We ran PBEsol+DMFT on AgIn$_2$NiBiSb in C2 (2 GPa) and found that its largest long-lived d-shell local moment in the paramagnetic state is 0.051 μB, its highest instantaneous on-site magnetic moment of the d electrons is 0.961 μB and its mass enhancement m*/m is 1.128.

When Ca$_2$MgZnGa$_4$Al$_2$ in C222 is calculated with PBEsol, the V/N is 19.7 A^3/atom.

We ran LDA on Pb$_2$CdSeTe$_2$ in Imm2 and found that its V/N is 28.5 A^3/atom.

When the magnesium ruthenium iridium germanide MgRuIrGe in F$\bar{4}$3m is calculated with LDA, the V/N is 13.4 A^3/atom.

When NbAu intermetallic in P2$_1$/m is calculated with PET-OMAD-S (machine-learned potential), the lowest zone-center optical phonon frequency (negative if imaginary) is 57.32 cm⁻¹.

We ran LDA on ScLa2Y in P4/mmm and found that its V/N is 30.3 A^3/atom.

When the yttrium gallium aluminum nitride Y$_2$GaAlN$_4$ in I$\bar{4}$ is calculated with PBEsol (remark: without LO-TO splitting), the highest optical phonon frequency at Γ is 659 cm⁻¹.

When CdInSbS in Cm is calculated with optPBE-vdW, the V/N is 31.8 A^3/atom.

When Sc$_3$Co$_2$Ga intermetallic in P4/mmm (under uniaxial strain of -3.6% in the [001] direction) is calculated with PET-OMat-S (machine-learned potential), the V/N is 16.3 A^3/atom.

When the barium cobalt fluoride BaCo$_2$F$_6$ in P$\bar{3}$1m is calculated with MACE-MPA-0 (machine-learned potential) (remark: without LO-TO splitting), the highest optical phonon frequency at Γ is 407 cm⁻¹.

We ran PET-OMAD-S+D3(BJ) (machine-learned potential) on LiHfRhPb intermetallic in F$\bar{4}$3m and found that its V/N is 16.2 A^3/atom.

When Mo3WIr2Cu2 in C222 is calculated with r2SCAN+SOC, the heat of formation is 0.08 eV per atom.

When HgZn3SeTe3 in Pmm2 (+3.38% shear strain between [100] and [010]) is calculated with HSE06, the lowest zone-center optical phonon frequency (negative if imaginary) is 30.75 cm⁻¹.

We ran PBEsol on the scandium indium gallium nitride Sc$_2$In$_2$GaN$_5$ in R$\bar{3}$m and found that its Voigt–Reuss–Hill shear modulus is 100.1 GPa, its isotropic Young's modulus in the Voigt–Reuss–Hill (VRH) scheme is 257.5 GPa, its stiffness matrix element C11 is 373.2 GPa, its stiffness matrix element C12 is 134.9 GPa and its stiffness matrix element C13 is 102.0 GPa.

When TaMoW$_2$ intermetallic in Fm$\bar{3}$m is calculated with rSCAN, the V/N is 16.2 A^3/atom.

When LiHfRhSn intermetallic in F$\bar{4}$3m is calculated with HSE06, the calculated bandgap is 1.81 eV.

When BAl$_2$PAs$_2$ in Immm is calculated with HSE06, the calculated bandgap is 0.00 eV.

When the francium rubidium copper telluride FrRbCu$_2$Te$_2$ in C2/m is calculated with r²SCAN, the largest normal-mode wavenumber at the simulation cell's Brillouin-zone center is 168.3 cm⁻¹.

When HfCrPt$_4$ intermetallic in Pmmm is calculated with PBEsol (remark: not the ground state), the heat of formation is -0.55 eV per atom.

When PSeCl in P21/m is calculated with optB88-vdW, the electron effective mass m* is 0.51 m0.

When Y$_2$CuAl intermetallic in P4/mmm is calculated with HSE06, the stiffness matrix element C13 is 49.40 GPa, the stiffness matrix element C33 is 110.4 GPa, the stiffness matrix element C44 is 50.97 GPa, the Hill-averaged Poisson ratio is 0.241, the polycrystalline longitudinal sound velocity is 4.963 km/s and the transverse wave speed c$_T$ in a polycrystalline solid is 2.900 km/s.

As measured, LaScO3 (Pnma) has a volume of 13.31 Å³/atom (diffraction). When orthorhombic lanthanum scandium oxide is calculated with HSE06, the V/N is 13.3 A^3/atom.

We ran r2SCAN+D3(BJ) on rhodium tribromide in C2/m (1 GPa) and found that its lowest zone-center optical phonon frequency (negative if imaginary) is 78.71 cm⁻¹.

When CdHe$_2$SnF$_6$ in Fm$\bar{3}$m is calculated with r²SCAN, the V/N is 14.6 A^3/atom.

We ran HSE12s on PdNb$_2$S$_4$Se$_2$ in C2/m (under uniaxial strain of -0.5% in the [010] direction) and found that its D(E) averaged from about 0.2 eV below to about 0.2 eV above E$_F$ is 0.144 states/eV per atom.

We ran MACE-MPA-0 (machine-learned potential) on AcCuTeO$_6$ in P312 (shear strain of +2.4% between the [11$\bar{2}$0] and [0001] directions) (remark: without LO-TO splitting) and found that its highest optical phonon frequency at Γ is 647 cm⁻¹.

When BaAu$_2$Cu$_3$ intermetallic in P6/mmm is calculated with r²SCAN, the ρ(300 K) is 17.1 uOhm cm.

We ran HSE06 on the gallium aluminum arsenide Ga$_3$AlAs$_4$ in Amm2 and found that its largest normal-mode wavenumber at the simulation cell's Brillouin-zone center is 369.5 cm⁻¹.

We ran optB88-vdW on monoclinic Pb₆SeSTe₄ in C2/m (remark: doubtful: it includes the strain energy of another functional's geometry) and found that its alloy formation enthalpy from the P$\bar{3}$m1 parent compounds Pb$_3$SeTe$_2$ and Pb$_3$STe$_2$ is 0.893 meV atom⁻¹.

Experimentally, Sc2Se3 (Fddd) has a band gap of 2.13 eV. We ran HSE06 on Sc2Se3 in C2/m and found that its calculated minimum vertical band gap is 1.774 eV.

We ran PBEsol on CsRbCdZrO$_4$ in I$\bar{4}$ (remark: doubtful: the cell and its end members may not have kept one structure) and found that its alloy formation enthalpy from the I$\bar{4}$ parent compounds Rb$_2$CdZrO$_4$ and Cs$_2$CdZrO$_4$ is 11.08 meV atom⁻¹.

When MgGe$_2$HgTe$_4$ in P2/m (in the MgSn$_2$HgTe$_4$ lattice) is calculated with PET-OMat-S (machine-learned potential) (remark: without LO-TO splitting), the highest optical phonon frequency at Γ is 164 cm⁻¹.